First-principles data

crystal & space group & experiment & theory & result \\
\hline
ScNbO$_4$ (scandium orthoniobate) & I4$_1$/a & ScNbO4 (monoclinic wolframite-type, P2/c): band gap 4.8 eV (powder, UV-vis diffuse reflectance) & HSE06 & calculated direct band gap 5.23 eV; calculated energy gap including spin-orbit interaction 4.95 eV \\
Mg-Rh compound Mg$_3$Rh$_5$ & Cmmm & - & r²SCAN & mean net atomic charge of Mg from Bader analysis 1.59 e; mean net atomic charge of Rh from Bader analysis -0.96 e \\
GaTi$_2$S$_4$ (gallium titanium sulfide) & Fd$\bar{3}$m & - & HSE06 & calculated energy band gap 0.19 eV \\
LiDyO$_2$ (lithium dysprosium oxide) & P2$_1$/c & - & r2SCAN shifted to the HSE06 gap & RI (long-wavelength limit) 1.82; high-frequency dielectric constant ε$_∞$ 3.32; refractive index n (λ = 589 nm) 1.85; double refraction at long wavelengths 0.023; Δn(589 nm) 0.026; Abbe's number 44 \\
V$_2$ReSi (vanadium rhenium silicide) & Ama2 & - & r²SCAN & Fermi-level density of states 0.50 per eV per atom \\
Mo-Ni compound MoNi$_2$ & Cmcm & - & r²SCAN & volume 12.0 Å³ per atom \\
TlMnSbS3 & P21/m & - & r2SCAN+rVV10 & splitting between the top valence band and the next same-spin band 0.10 eV \\
MoRu4Al3 & P4/mmm & - & r²SCAN & avg. Bader vol. (Mo) 12.7 Å³; avg. Bader vol. (Ru) 20.2 Å³; avg. Bader vol. (Al) 5.1 Å³ \\